Calculated properties

PBEsol predicts that the point defect Ge_Si in V4C2Si [Cmcm, orthorhombic] (1 in 6) has a density of states within about 0.4 eV of the Fermi level of 0.600 states/eV per atom.

LDA predicts that Al2Ni2TaGe [I4/mmm, tetragonal] has a density of states within about 0.4 eV of the Fermi level of 0.328 states/eV per atom.

HSE06 predicts that the point defect Pb_Al (site 2 of 2) in Al3Zr12Mg [P4/mmm, tetragonal] (1 in 6) (remark: doubtful: it includes the strain energy of another functional's geometry) has a substitution energy of 0.35 eV.

r²SCAN predicts that NiSiP2 [P3m1, trigonal] has a density of states within about 0.4 eV of the Fermi level of 0.359 states/eV per atom.

PBEsol predicts that the gallium vanadate (110) surface [Cmcm, orthorhombic] (4.6 Å film) has a surface energy of 0.66 J/m2.

r²SCAN predicts that the GdSr2O4 (100) surface [Pbam, orthorhombic] (6.1 Å film) has a net magnetic moment of 0.86 μB/atom.

PBEsol gives half-Heusler SnPtMn [F-43m, cubic] an elastic constant C44 of 33.12 GPa, a largest spin moment on one atom of 3.669 μB, a Poisson's ratio (Hill average) of 0.390, a longitudinal speed of sound in a polycrystal of 3.854 km/s, a transverse speed of sound in a polycrystal of 1.639 km/s and an elastic Debye temperature of 206.3 K. Experiment gives it an ordered moment of 3.52 μB (cubic half-Heusler, for Mn, 2 K, powder neutron diffraction).

optB86b-vdW+SOC predicts that the CmAs (001) surface [Fm-3m, cubic] (14.5 Å film) has a density of states within about 0.2 eV of the Fermi level of 0.176 states/eV per atom, a largest spin moment on one atom of 6.460 μB and a largest orbital moment on one atom, in size of 0.110 μB.

r2SCAN+SOC gives the TlThTe2Br (110) surface [P2_1/m, monoclinic] (8.0 Å film) an electron affinity of 4.05 eV.

rVV10 predicts that Pt3Hf2S7Se3 [Cm, monoclinic] (remark: doubtful) has a mean electron effective mass of 0.58 m_e.

r²SCAN gives the Pt3RuY4 (110) surface [P4/mmm, tetragonal] (9.7 Å film) a theoretical band gap of 0.00 eV.

r2SCAN+D4 gives FrCuO [Cmcm] a theoretical smallest direct gap of 1.054 eV.

PET-OMat-S (machine-learned potential) gives VLa2MgO6 [R-3, rhombohedral] a volume of 12.3 Å³/atom.

HSE06+D3(BJ) predicts that Ga2In2Se3Te [Pm, monoclinic] has a theoretical widest gap near the Fermi level of 1.055 eV and a theoretical gap between filled and empty levels of 1.055 eV.

r2SCAN+D4 gives the neutral point defect V_La (site 1 of 2) in La5BaS8 [I-4, tetragonal] (28-atom cell) (remark: doubtful: the cell, or its vacuum, may be too small for this result) a density of states within about 0.4 eV of the Fermi level of 0.499 states/eV per atom.

HSE06 predicts that GaInCa2N2 [P4mm, tetragonal] (remark: doubtful) has a density of states within about 0.4 eV of the Fermi level of 0.083 states/eV per atom.

PBEsol predicts that the (110) surface of Nb3V [Fm-3m] (4.5 Å film) has a theoretical band gap of 0.00 eV.

vdW-DF2 predicts that PtZrSi2 [P2_1/m, monoclinic] has a density of states within about 0.4 eV of the Fermi level of 0.258 states/eV per atom.

HSE06 gives the CoCaF4 (001) surface [I4_1/a, tetragonal] (10.9 Å film) an ionization energy of 7.50 eV.

PBEsol gives Al3Co2Si [Fd-3m, cubic] a formation energy of -0.56 eV/atom.

HSE06 predicts that the point defect Cs_Rb (next to 3 Bi and 6 K) in Rb2K4SbBi [P-6m2, hexagonal] (1 in 6) has a theoretical widest gap near the Fermi level of 0.432 eV and a theoretical gap between filled and empty levels of 0.432 eV.

HSEsol gives the CdTlSbCl6 (11-20) surface [P312, trigonal] (10.2 Å film) a theoretical smallest direct gap of 4.168 eV.

r²SCAN predicts that the neutral point defect C_i in Ni4PdPt4Fe3 [Pm, monoclinic] (24-atom cell) has a density of states within about 0.4 eV of the Fermi level of 0.661 states/eV per atom, a spin polarisation near the Fermi level of -54.75 %, a net spin moment of the cell of 28.55 μB and a largest spin moment on one atom of 3.450 μB.

LC-ωPBE predicts that coesite (silica) has a theoretical widest gap near the Fermi level of 13.48 eV and a theoretical gap between filled and empty levels of 13.48 eV. Measurements on SiO2 (quartz, P3121) find a band gap of 9.0 eV (approximate).

PBEsol gives the CdZn2O3 (110) surface [Cmc2_1, orthorhombic] (10.1 Å film) a surface energy of 0.97 J/m2.

MS-B86bl predicts that the point defect Si_Bi in RhBiF6 [R-3, rhombohedral] (1 in 4) (remark: doubtful: it includes the strain energy of another functional's geometry) has a substitution energy of -1.06 eV.

SOGGA gives the NiFeMn2 (100) surface [I-4m2, tetragonal] (7.0 Å film) (remark: doubtful) a net magnetic moment of 1.35 μB/atom.

r²SCAN predicts that Sn6Ru3CoZr6 [P-6, hexagonal] has a volume of 19.9 Å³/atom.

r²SCAN gives the potassium trisulfide (100) surface [Cmc2_1, orthorhombic] (3.6 Å film) a theoretical band gap of 2.28 eV.

PET-OMAD-S (machine-learned potential) predicts that the neutral point defect Sn_Nb (site 2 of 2) in Nb2ZrSnS8 [P2/m, monoclinic] (24-atom cell, from the pure elements) (remark: doubtful: it includes the strain energy of another functional's geometry) has a formation energy of 1.90 eV.

r2SCAN+rVV10 predicts that the point defect Cd_Ag (site 2 of 2) in NbAg3Se2Te2 [Cmm2, orthorhombic] (1 in 12) has a net spin moment of the cell of 1 μB and a largest spin moment on one atom of 0.362 μB.

LDA gives MoZr2Mg [P4/mmm, tetragonal] a density of states within about 0.2 eV of the Fermi level of 0.942 states/eV per atom and a mean Fermi velocity of 3.259 10⁵ m/s.